With DFT (PBEsol), we obtain for the (11-20) surface of TlBiSe2 (space group R-3m) (4.3 Å film) a calculated direct gap E_g,dir of 1.666 eV.

With HSE06@PBE, we obtain for ordered W0.5Mo0.5SSe (space group Cm) a calculated direct gap E_g,dir of 1.867 eV. In the lab, W0.5Mo0.5SSe (alloy, P63/mmc) shows an optical gap of 1.74 eV (nanostructure, UV-Vis absorbance).

With HSE06@PBE, we obtain for a 2D sheet of 1T-tin disulfide (1L) a calculated direct gap E_g,dir of 2.661 eV. Experimentally, bulk SnS2 (P-3m1) has a smallest direct gap of 2.88 eV (optical measurement).

Calculations on an ordered ScSbSe0.5Te2.5(010) slab (space group Cm) (6.0 Å thin film) with HSE06 hybrid DFT yield a calculated direct gap E_g,dir of 0.938 eV.

Calculations on a chalcostibite copper antimony disulfide(010) slab (9.6 Å thin film) with PW91 yield a calculated direct gap E_g,dir of 0.917 eV. In the lab, bulk CuSbS2 (Pnma) shows a smallest direct gap of 1.6 eV (300 K, optical absorption).

With HSE06 hybrid DFT, we obtain for a 2D sheet of GST124 (GeSb2Te4) (space group R3m) (N = 2 layers) (remark: doubtful: the gap is so narrow that the bands may be crossed or inverted) a calculated direct gap E_g,dir of 0.158 eV.

With HSE06@PBE, we obtain for an YNbN2S(11-20) slab (space group P-6m2) (3.6 Å thin film) a calculated direct gap E_g,dir of 2.545 eV.

With PBE0@PBE, we obtain for a 2D sheet of hafnium trisulfide (HfS3) (space group P21/m) (1L) a calculated direct gap E_g,dir of 2.756 eV. Experiment gives HfS3 (monoclinic ZrSe3-type, P21/m) a smallest direct gap of 2.3 eV (nanostructure, UV-vis-NIR absorption).

Calculations on an ordered Mg0.25Cd0.25Zn0.5S(11-20) slab (space group P3m1) (9.8 Å thin film) with HSE06 hybrid DFT yield a calculated direct gap E_g,dir of 3.574 eV.

Calculations on a rock-salt strontium telluride(110) slab (9.4 Å thin film) with HSE06@PBE yield a calculated direct gap E_g,dir of 2.571 eV. Measurements on bulk SrTe (Fm-3m) find a smallest direct gap of 3.6 eV (optical spectroscopy).

Calculations on an AgCuCl2(11-20) slab (space group P3m1) (7.9 Å thin film) with DFT (PBE) yield a calculated direct gap E_g,dir of 1.341 eV.

With PW91, we obtain for a thin film exposing the (0001) face of tellurium (Te) (approximately 12 Å thick) a calculated direct gap E_g,dir of 0.558 eV.